DFT results

We ran r²SCAN on SnSi2O6 (space group C222) (+3% biaxial strain in the (100) plane, other dimensions held) and found that its calculated band gap is 3.38 eV. We ran LDA on Zn3Mn (space group #221) (remark: not the ground state) and found that its calculated band gap is 0.00 eV. When YScAlN3 (space group P3m1) (on the lattice of YScGaN3) is calculated with PBE, the calculated band gap is 0.38 eV. When FeCoMn2 (space group #216) is calculated with PBEsol, the calculated band gap is 0.00 eV. In experiments on SnSSe (alloy, P-3m1), the band gap is 1.59 eV (nanostructure, diffuse reflectance). When SnSSe (space group #8) (+1% axial strain in the [010] direction) is calculated with HSE06@PBE, the calculated band gap is 1.34 eV. Experimentally, AgAlSe2 (I-42d) at ambient pressure has a band gap of 2.55 eV. When chalcopyrite AgAlSe2 (space group I-42d) (at 1.5 GPa) is calculated with HSE06@PBE, the calculated band gap is 2.19 eV. When PbSe (Fm-3m) is measured, the band gap is 0.27 eV (cubic, 300 K). We ran GW (G0W0 from PBE) on rock-salt lead(II) selenide and found that its calculated band gap is 0.78 eV. When YSc2AlN4 (space group #6) (using the YGa2AlN4 cell parameters) is calculated with PBEsol, the calculated band gap is 2.35 eV. We ran PBEsol on PbCaCu2Se4 (space group #123) and found that its calculated band gap is 0.00 eV. We ran PBE0@PBE on WMo3S5Se3 (space group Pm) (+2.25% shear strain between [010] and [001]) and found that its calculated band gap is 1.87 eV. When Cu2CdSnO4 (space group #12) (biaxial ε_∥ = +2%, (001) plane) is calculated with PBE, the calculated band gap is 0.00 eV. As measured, unstrained GaSb (cubic, F-43m) has a band gap of 0.72 eV (300 K). When GaSb (gallium(III) antimonide) (space group #216) (using the InSb cell parameters) is calculated with HSE06, the calculated band gap is 0.00 eV.